r2SCAN+rVV10 run on α-arsenic selenide finished: volume = 26.1 A^3/atom [lab value: volume = 25.62 Å³/atom (diffraction)]
DFT-r2SCAN run on O₃Tl₄ in #11 finished: density = 10.04 g/cm^3, E_hull (compound itself excluded from the hull) = -21 meV/atom, cohesive energy of the solid = 3.14 eV/atom
DFT-PBEsol run on B₈Hf₃SnTi₂ in #156 finished: total magnetic moment per atom = 0.00 μB/atom
DFT-HSE06 run on 2H-gallium(II) sulfide finished: calculated band gap = 2.40 eV [lab value: band gap = 2.5 eV]
DFT-r2SCAN run on NaBeB3O6 in Pna21 (remark: without LO-TO splitting) finished: highest Γ-point phonon frequency = 1581 cm-1
DFT-r2SCAN run on Ag3Br in I4/mmm finished: minimum principal-axis plasma energy ħω_p,min = 0.98 eV, median-to-maximum ratio of the plasma frequencies along the three principal axes = 1, solar absorption efficiency of a flat surface = 55 %, visible light transmittance of a film 10 nm thick = 41 %, −ε1/ε2 at 633 nm = 0.00, R(633 nm) = 29 %
DFT-r2SCAN run on Fe₂H₁₂Li₂LuY in #122 finished: G-modulus = 57 GPa
r2SCAN+rVV10, for the best-conducting or the mean polarisation run on O₆SbSn₂ in #136 finished: lowest plasmon energy for the electric field along the most conductive direction or averaged over directions = 1.31 eV
r2SCAN+rVV10 run on N₂NaO₂Sc₂Zr in #166 finished: E_f = -2.65 eV/atom
AMSET (on r2SCAN's bands) run on GaZr2SbO8 in Immm, wavelength: 193, thickness: 1200, diameter: 40, bias: 3, gap: HSE06, bands: semilocal finished: μe in the photodiode = 131.0 cm²/(V s), μp in the photodiode = 16.0 cm²/(V s)
a photodiode's simulation (drift-diffusion, with HSE06's gap and AMSET on r2SCAN's bands) run on CCd₂N₂S in #115, wavelength: 389, thickness: 2000, diameter: 50, bias: 3, gap: HSE06, bands: semilocal finished: photodiode f_3dB = 1.33 GHz, QE at 389 nm = 84 %, bandwidth × quantum efficiency = 1.12 GHz, saturation photocurrent per unit area = 188.4 A/cm²
AMSET (on r2SCAN's bands) run on HfTe2O8 in P21, wavelength: 266, thickness: 1200, diameter: 40, bias: 3, gap: HSE06, bands: semilocal finished: μe in the photodiode = 58.4 cm²/(V s), μp in the photodiode = 4.2 cm²/(V s)
r2SCAN+U run on Cu₂K₂O₉Se₃ in #14 finished: E_f = -1.21 eV/atom
DFT-r2SCAN run on Ni5Te4 in I4/m (remark: the magnetic order is undecided) finished: largest atomic magnetic moment = 0.33 Bohr magnetons, spontaneous magnetization = 0.00 T, abs(P(EF)) = 0.00 %, energetic preference for ferromagnetism over the lowest-lying alternative ordering = -2 meV per magnetic atom
phonons at Γ and the response to a field (r2SCAN) run on AgAuCuTe₆Y₃ in #1 finished: static relative permittivity supplied to AMSET = 16.8, polar phonon effective energy ħω_eff = 19 meV
r2SCAN+rVV10 run on ordered Hf₀.₅Zr₀.₅Se in #187 finished: E_f = -1.20 eV/atom
DFT-HSE06 run on NiSiSe in Pca21 finished: calculated band gap = 0.37 eV
DFT (LDA) run on Au₃Rb₃Zn₄ (101̄0) in #164 (remark: perhaps lowered by a distortion) finished: surface energy per unit area = 0.62 J m⁻²
DFT-r2SCAN run on B₆Mg₂Ti in #191 finished: volume = 9.2 A^3/atom
DFT-r2SCAN run on Ba₆HNSn₂ (331) in #225 (remark: perhaps lowered by a distortion) finished: surface energy per unit area = 0.60 J m⁻²
Ziman's formula (on r2SCAN's electron-phonon coupling, with PBEsol's spin-orbit correction) run on HgOSc₃ in #221, spin-orbit: if heavy finished: temperature coefficient of the phonon-limited resistivity at 300 K (r2SCAN, with any spin-orbit correction) = 0.413 % per K
r2SCAN with independent particles and HSE06's gap, where absorption reaches 1 per μm run on Na₂Nb₆O₂₄TiTl₁₂ in #12 (remark: 0.32 eV above the gap) finished: photon energy at which the absorption coefficient reaches 1 μm⁻¹ = 3.63 eV
PBEsol, with HSE06's band energies run on orthorhombic magnesium tin nitride finished: percentage of n-type resistivity due to acoustic-phonon scattering, rounded to the nearest 5% = 35 %, electron transport lifetime τtr = 110 fs, electron mobility μe along the most favorable axis, from full electron–phonon matrix elements = 990 cm²/(V s), magnitude of the Seebeck coefficient at an electron concentration of 10¹⁸ cm⁻³ in that model = 260 μV K⁻¹, electron density-of-states effective mass (HSE06) = 0.20 m_e, electron mobility weighted by the density-of-states effective mass to the power 3/2 = 81 cm²/(V s)
DFT-r2SCAN run on Al₃Ge₅Mo₄ in #153 finished: total magnetic moment per atom = 0.00 μB/atom
the Bethe-Salpeter equation (on r2SCAN's bands) run on ordered Hf₀.₅Ti₀.₅O₂ in #119, gap: G0W0 finished: Eb^BSE (lowest singlet exciton) = 0.521 eV, splitting between the lowest singlet exciton and the first bright exciton = 0.000 meV, energy difference ΔE between the first non-dark singlet state and the lowest singlet state = 0.000 meV, first bright exciton's total oscillator strength = 3.21 per nm³, oscillator strength of the first bright exciton along its strongest polarization direction = 4.8 per nm³, exciton singlet–triplet splitting = 38.2 meV
r2SCAN+rVV10 run on P₄Pd₃S₂ in #61, temperature: 300 finished: r2SCAN-BTE phonon thermal conductivity at 300 K, maximised over all directions = 30.36 W m-1 K-1, κL (avg., isotopically pure, 300 K, r2SCAN-BTE) = 22.17 W m-1 K-1, Γ_4ph/Γ_total of heat-carrying phonons at 300 K (r2SCAN, BTE) = 5.8 %, κ-weighted median phonon MFP (r2SCAN, BTE, 300 K) = 130.2 nm, lattice thermal conductivity along the a axis at 300 K from the Boltzmann transport equation with r2SCAN = 3.94 W m-1 K-1, b-axis κl at T = 300 K obtained by solving the BTE with the r²SCAN functional = 28.97 W m-1 K-1
DFT-r2SCAN run on LaPtSi2 in Cmcm, (111) surface finished: workfunction = 3.97 eV
Boltzmann equation in the hybrid HSE06, with Zn's mass set to 24.3 run on MgO₈Sn₃Zn in #186, temperature: 300, mass of: Zn, mass: 24.3 finished: off-diagonal share of the phonon thermal conductivity at 300 K in an HSE06 BTE calculation with the mass of one atomic species changed = 3.08 %, HSE06-BTE ratio of four-phonon to total scattering for heat-conducting modes at T = 300 K, with the mass of one atomic species altered = 3.0 %, κL-weighted median phonon MFP at 300 K (HSE06 BTE, one element's atomic mass modified) = 88.7 nm, HSE06 phonon BTE thermal conductivity in the a direction at 300 K with a modified mass for one atomic species = 15.80 W m-1 K-1, HSE06 phonon thermal conductivity in the b direction at 300 K from Boltzmann transport theory with one element's mass artificially altered = 15.80 W m-1 K-1, κ_lat,c (300 K, BTE, HSE06, mass substitution on one element) = 7.97 W m-1 K-1
DFT-r2SCAN run on orthorhombic lutetium tungstate finished: total magnetic moment per atom = 0.00 μB/atom
r2SCANh run on LiNbWO6 in P1 finished: electronic contribution to the dielectric constant = 3.86, minimum optical phonon frequency at q = 0 = 148 cm-1, ω_max(Γ) with LO–TO splitting = 904 cm-1
r2SCAN+U run on AcMoO₃ in #62 finished: largest atomic magnetic moment = 1.68 Bohr magnetons, spontaneous magnetization = 0.00 T, energetic preference for ferromagnetism over the lowest-lying alternative ordering = -116 meV per magnetic atom
r2SCAN+rVV10 run on CaPb₄Se₅ in #166 finished: lattice thermal conductivity along the a axis at 300 K from the Boltzmann transport equation with r2SCAN = 1.11 W m-1 K-1, b-axis κl at T = 300 K obtained by solving the BTE with the r²SCAN functional = 1.11 W m-1 K-1, c-axis lattice thermal conductivity at 300 K from the Boltzmann transport equation with r2SCAN = 1.08 W m-1 K-1, κ-weighted median phonon MFP (r2SCAN, BTE, 300 K) = 8.5 nm, κL (avg., isotopically pure, 300 K, r2SCAN-BTE) = 1.11 W m-1 K-1, Γ_4ph/Γ_total of heat-carrying phonons at 300 K (r2SCAN, BTE) = 12.2 %